Calculated properties

- Cu2Co2PtMn (space group P4/mmm): r2SCAN net magnetic moment μ 1.3 Bohr magnetons per atom
- MnV2S4 (space group P-1), at the lattice parameters of MnCr2S4: PBEsol net magnetic moment μ 0.0 Bohr magnetons per atom
- TiAs (space group P-6m2), -3% biaxial strain in the (0001) plane, other dimensions held: TPSS net magnetic moment μ 0.4 Bohr magnetons per atom
- Fe8Ga2AlZn (space group P-1): HSEsol net magnetic moment μ 1.7 Bohr magnetons per atom
- Fr2CuF5 (space group P4/mmm): PBEsol net magnetic moment μ 0.1 Bohr magnetons per atom
- WCu3 (space group Pm-3m): SCAN net magnetic moment μ 0.4 Bohr magnetons per atom
- ScCo4Zn (space group F-43m), +1.5% axial strain in the [111] direction: r2SCAN+rVV10 net magnetic moment μ 1.0 Bohr magnetons per atom
- LaMn2Ge2N (space group Cmmm), +2% biaxial strain parallel to (001), zero out-of-plane strain: PBEsol net magnetic moment μ 0.0 Bohr magnetons per atom
- Co5Al4Ge (space group P4/mmm), +1% axial strain in the [001] direction: BEEF-vdW net magnetic moment μ 0.1 Bohr magnetons per atom
- FePt2Mn (space group C2/m): PBEsol net magnetic moment μ 1.7 Bohr magnetons per atom
- cubic BaFeO3: PBEsol net magnetic moment μ 0.7 Bohr magnetons per atom; vs experimental value: saturation moment per atom 0.7 μB (cubic perovskite, powder, in a saturating field, magnetisation)
- Rb2VMnF6 (space group Fm-3m): LAK net magnetic moment μ 0.2 Bohr magnetons per atom
- Mn4Zn3GaGe4 (space group Amm2): LDA net magnetic moment μ 0.7 Bohr magnetons per atom
- NbMo2In9 (space group Fmmm): HSE06 net magnetic moment μ 0.2 Bohr magnetons per atom
- AuCoP (space group F-43m): WC net magnetic moment μ 0.4 Bohr magnetons per atom
- TiAu3 (space group Pm-3m): PBEsol net magnetic moment μ 0.4 Bohr magnetons per atom